Calculated properties

r2SCAN run on CuHg₂GaTe₄ (space group I4̄, tetragonal) finished: bulk modulus B = 47 GPa
vdW-DF-cx run on YRh₃B (space group Pm3̄m, cubic), fixed ScRh₃B cell finished: calculated E_gap = 0.0 eV; vs experimental value: unstrained YRh3B (Pm-3m): band gap 0 eV (a metal, no gap)
r2SCAN run on ordered Hg₀.₃₇₅Zn₀.₆₂₅S₀.₇₅Se₀.₂₅ (space group P3m1, trigonal) finished: a-axis lattice constant = 3.959 Å, lattice parameter c = 26.63 Å, density = 5.875 g cm⁻³, average nearest-neighbour interatomic distance = 2.403 Å
r2SCAN run on Cs₃AsO₂S₂ (space group Imm2, orthorhombic) finished: m_e* = 0.43 m_e
MS0 run on 1T-vanadium(IV) telluride, ε_biax = +3% in the (0001) plane finished: net magnetization = 0.5 Bohr magnetons per atom
HSE06 run on MgSn2PbTe4 (space group P2/m) finished: calculated smallest direct gap = 0.662 eV
mBEEF run on V2Sn (space group I4/mmm), +4.5% biaxial strain in the (001) plane finished: volume = 16 A^3/atom
WC run on La₃ZnN (space group P4/mmm, tetragonal) finished: volume = 24 A^3/atom
WC run on CrMoO₆ (space group P4/mmm, tetragonal), at p = 7.5 GPa finished: density of states N(E) averaged over approximately E_F ± 0.2 eV = 0.459 states/eV per atom
MACE-MPA-0 (machine-learned potential) run on Ta₂Ag₉Ni (space group P4/mmm, tetragonal) finished: volume = 17 A^3/atom
r2SCAN run on CrOF₂ (space group P4/mmm, tetragonal) (remark: not the ground state; doubtful: two programs disagree under PBEsol) finished: elastic stiffness constant C33 = 505.9 GPa
SOGGA run on Rb₃CrTe₄ (space group I4̄3m, cubic) finished: density of states N(E) averaged over approximately E_F ± 0.2 eV = 0.514 states/eV per atom, spin polarization ratio near the Fermi energy = 99.82 %, maximum spin magnetic moment on a single atom = 1.409 Bohr magnetons
PBEsol run on ordered Sn₁.₅Si₁.₅C₂ (space group Imm2, orthorhombic) finished: density of states N(E) averaged over approximately E_F ± 0.2 eV = 0.218 states/eV per atom
r2SCAN run on MnCr₂GeSe₆ (space group R3, rhombohedral) finished: volume = 21 A^3/atom
r2SCAN run on LaCoPbN (space group P4/nmm, tetragonal) finished: net magnetization = 0.4 Bohr magnetons per atom
r²SCAN+rVV10 run on PbBi₂Te₂Se₂ (space group P2/m, monoclinic), +3% strain applied along the [100] axis finished: m_e* = 0.26 m_e
r2SCAN run on Ta₅Cu₃ (space group P4/mmm, tetragonal) finished: density = 14.47 g cm⁻³, average nearest-neighbour interatomic distance = 2.764 Å, a-axis lattice constant = 2.775 Å, lattice parameter c = 16.32 Å, first-shell ⟨d⟩ at the Ta site = 2.915 Å
r2SCAN run on In₂Al₃As₃Bi₂ (space group Imm2, orthorhombic) (remark: doubtful: the gap is so narrow that the bands may be crossed or inverted) finished: calculated smallest direct gap = 0.025 eV
PBEsol+D3(BJ) run on silver aluminum disulfide (space group Fdd2, orthorhombic) finished: calculated E_gap = 1.8 eV; vs experimental value: AgAlS2 (chalcopyrite, I-42d): band gap 3.13 eV
PBEsol run on Ga4AlP2As3 (space group Imm2), -1.2% biaxial strain in the (010) plane finished: m_e* = 0.13 m_e
r2SCAN run on ZnCuHf₂O₆ (space group R3, rhombohedral) (remark: doubtful) finished: average nearest-neighbour interatomic distance = 2.031 Å, lattice parameter c = 13.96 Å, average Hf-site bond length (6 nearest neighbors) = 2.084 Å
LDA run on Pb2TeS (space group P4/mmm) finished: softest optical mode frequency at q = 0 (negative if unstable) = -75.64 cm-1
SevenNet-l3i5 (machine-learned potential) run on Na₂HgSnSe₄ (space group I4̄2m, tetragonal) finished: ΔH_f = -0.6 eV per atom
rVV10 run on OsO₂F₄ (space group P6₁, hexagonal) (remark: without LO-TO splitting) finished: highest-frequency Γ mode without LO–TO splitting = 959 cm-1
HSE06 run on HfTi2VN4 (space group Cm) finished: net magnetization = 0.0 Bohr magnetons per atom
PBE0 run on anatase (titanium(IV) oxide), (001) in-plane biaxial strain of -3%, no out-of-plane cell relaxation finished: calculated E_gap = 4.7 eV; vs experimental value: unstrained TiO2 (anatase, I41/amd): band gap 3.2 eV
MGGAC run on TiW₂Mn (space group P4/nmm, tetragonal), (001) in-plane biaxial strain of +2.4%, no out-of-plane cell relaxation finished: density of states N(E) averaged over approximately E_F ± 0.2 eV = 0.525 states/eV per atom
r2SCAN run on Mg₃Hg₄Se₂Te₅ (space group R3m, rhombohedral), -0.8% strain applied along the [0001] axis finished: volume = 32 A^3/atom
PBEsol run on B19 MoRh, -2.4% strain applied along the [100] axis finished: volume = 14 A^3/atom
r2SCAN run on NaLa₂TaO₆ (space group P2₁/c, monoclinic), (100) in-plane biaxial strain of +2.4%, no out-of-plane cell relaxation finished: average nearest-neighbour interatomic distance = 2.122 Å, smallest first-neighbour distance of lanthanum = 2.393 Å, d_max from La to its first coordination shell = 2.882 Å
HSE06 run on Mg₄La₄N₄SO₃ (space group Cm, monoclinic), ε_biax = +4.5% in the (001) plane finished: volume = 18 A^3/atom
r2SCAN run on Ta₃Co₅ (space group Cmmm, orthorhombic) finished: volume = 13 A^3/atom